Calculated properties

1. Mg3ZnO4 (Cmmm): optB88-vdW computed lowest direct bandgap 3.368 eV
2. Sr2TiSnO6 (I4/m): WC computed lowest direct bandgap 2.975 eV
3. double perovskite cesium silver indium bromide, at a pressure of 3 GPa: PBE0 computed lowest direct bandgap 1.823 eV [experiment: Cs2AgInBr6 (Fm-3m) at ambient pressure: optical gap 2.36 eV (powder, diffuse reflectance)]
4. NaCl-type strontium oxide, at a pressure of 20 GPa: SCAN computed lowest direct bandgap 3.561 eV [experiment: SrO (Fm-3m): smallest direct gap 5.79 eV (at X, at an unstated temperature, by optical measurements, on a single crystal)]
5. WSi3O8 (C2): HSE06@PBE (remark: doubtful: a missing or small moment may come from starting with too little spin, or none) computed lowest direct bandgap 2.818 eV
6. AgI (silver iodide) (F-43m), +3% (001) biaxial strain, out-of-plane dimension fixed: GW (G0W0@PBE) computed lowest direct bandgap 2.363 eV [experiment: unstrained AgI (γ, F-43m): band gap 2.85 eV]
7. WTe2 (tungsten ditelluride), freestanding sheet, uniaxial strain ε_yy = -0.8%, y in-plane and ⊥ shortest lattice vector: PW91 computed lowest direct bandgap 1.270 eV
8. Ga2PSb (Pmm2): r2SCAN computed lowest direct bandgap 0.539 eV